Simulation summary

Within PBE+D3(BJ), Si$_{3}$GeN$_{4}$SeO (space group P1) (+0.75% biaxial strain in the (100) plane) (remark: doubtful) is found to have an electron effective mass of 0.48 electron masses. CrFe$_{3}$O$_{6}$ (space group R3) (+1% biaxial strain in the (0001) plane) was studied in PET-OMat-S (machine-learned potential), where its energy relative to the unstrained cell equals 2.332 meV/atom and its mean in-plane stress, positive in tension equals 3.511 GPa. Within PBE, Pt$_{2}$Bi$_{3}$P (space group P2$_{1}$) is found to have a density of states within about 0.4 eV of the Fermi level of 0.349 states/eV per atom. Within PBE, Ba$_{2}$Zr$_{2}$N$_{3}$F$_{3}$ (space group P$\bar{4}$m2) is found to have a lattice constant a of 4.273 Å, a lattice constant c of 8.852 Å, a density of 5.713 g/cm³ and a mean distance to the nearest neighbour of 2.312 Å. Within LDA, Sn2Re2S7Se (space group P3m1) (remark: doubtful: it includes the strain energy of another functional's geometry) is found to have a formation energy of -0.26 eV per atom. W$_{2}$Rh$_{3}$Co$_{3}$ (space group Amm2) (+3% uniaxial strain along [001], other dimensions held) was studied in PBEsol, where its density of states within about 0.2 eV of the Fermi level equals 0.657 states/eV per atom, its spin polarisation near the Fermi level equals -12.95 %, its largest spin moment on one atom equals 0.611 μB and its uniaxial stress, positive in tension equals 13.53 GPa. Within PET-OMAD-S+D3(BJ) (machine-learned potential), orthorhombic Cd2SbVAs4 (space group Pmm2) is found to have a lowest optical phonon at the zone centre (negative if imaginary) of -35.18 cm⁻¹. elpasolite Cs2NaBiF6 (space group Fm-3m) was studied in PBE, where its density equals 4.988 g/cm³, its mean distance to the nearest neighbour equals 2.502 Å, its lattice constant a equals 9.340 Å and its mean distance from the Bi site to its 6 nearest neighbours equals 2.290 Å. In the lab, it shows a = 9.19 Å (diffraction). In2AuSb3 (space group P-3m1) was studied in PBEsol, where its volume equals 26.0 Å³ per atom. Within PBEsol, SnGe$_{2}$SiO$_{8}$ (space group P2/m) (+1% biaxial strain in the (001) plane, other dimensions held) is found to have a static dielectric constant of 13.9. Within PET-MAD-S 1.6 (machine-learned potential), SrZn$_{2}$P$_{2}$ (space group P$\bar{3}$m1) (+4.5% shear strain between [11-20] and [0001]) (remark: without LO-TO splitting) is found to have a highest zone-center phonon of 299 cm⁻¹. In experiments on SrZn2P2 (P-3m1), the highest zone-centre phonon is 313 cm⁻¹ (film, Raman). Within PBEsol, diamond cubic Si (space group Fd-3m) is found to have a shear modulus (Hill average) of 61.22 GPa, a Young's modulus (Hill average) of 150.8 GPa, an elastic constant C11 of 156.2 GPa, an elastic constant C12 of 62.37 GPa and an elastic constant C44 of 73.18 GPa. Experiment gives it a shear modulus of 64 GPa (300 K), a Young's modulus of 169 GPa (single crystal, bulk crystal), a C11 of 165.77 GPa (diamond, 298 K, p-type, 410 ohm cm, ultrasound), a C12 of 63.9 GPa (diamond, single crystal, pure) and a C44 of 79.6 GPa (single crystal, 298 K, adiabatic). Within r2SCAN, Sn$_{2}$HfTiO$_{6}$ (space group Amm2) (on the lattice of Pb2HfTiO6) is found to have a mean distance to the nearest neighbour of 1.971 Å and a mean distance from the Sn site to its 5 nearest neighbours of 2.457 Å. wurtzite InSb (space group P63mc) (at 0.5 GPa) was studied in PBE, where its bulk modulus equals 39 GPa. Experiment gives InSb (zincblende, F-43m) at ambient pressure a bulk modulus of 47 GPa. Al$_{4}$Sb$_{3}$P (space group P$\bar{4}$3m) was studied in optB88-vdW, where its calculated band gap equals 0.93 eV. InCu3O2 (space group R-3m) was studied in PBE, where its lattice constant a equals 5.937 Å, its lattice constant c equals 9.816 Å, its density equals 5.609 g/cm³ and its mean distance to the nearest neighbour equals 1.974 Å. Within HSE06, AlN (space group Pa-3) is found to have a calculated smallest direct gap of 3.490 eV. Experimentally, AlN (F-43m) has a smallest direct gap of 5.93 eV (film, spectroscopic ellipsometry). SnZrO$_{3}$ (space group Pm$\bar{3}$m) (at 5 GPa) was studied in PBEsol, where its lattice constant a equals 4.083 Å, its density equals 6.293 g/cm³, its mean distance to the nearest neighbour equals 2.211 Å and its mean distance from the Sn site to its 12 nearest neighbours equals 2.887 Å. Within SCAN, NbP (space group Fm-3m) (remark: doubtful) is found to have a density of states within about 0.2 eV of the Fermi level of 0.707 states/eV per atom and a mean Fermi velocity of 7.156 10⁵ m/s. Within PBE+D3(BJ), WReS$_{2}$Te$_{2}$ (space group Pm) is found to have a density of 8.756 g/cm³, a mean distance to the nearest neighbour of 2.496 Å, a lattice constant a of 6.039 Å, a lattice constant b of 3.266 Å, a lattice constant c of 13.26 Å and a β of the conventional cell of 91.60 °. In$_{3}$PAs$_{2}$ (space group I$\bar{4}$m2) (+3% biaxial strain in the (001) plane, other dimensions held) was studied in SevenNet-l3i5 (machine-learned potential) (remark: without LO-TO splitting), where its highest zone-center phonon equals 297 cm⁻¹. Within MACE-MPA-0 (machine-learned potential), NbTiN$_{2}$ (space group P4/mmm) (+1% biaxial strain in the (100) plane) is found to have a volume of 10.4 Å³ per atom. Within PBEsol, BeZnS$_{2}$ (space group R3m) (+1% biaxial strain in the (0001) plane) (remark: without LO-TO splitting) is found to have a highest zone-center phonon of 572 cm⁻¹. Within PBE+D3(BJ), AlB$_{5}$Sb$_{6}$ (space group P$\bar{6}$2m) is found to have a density of states within about 0.4 eV of the Fermi level of 0.131 states/eV per atom.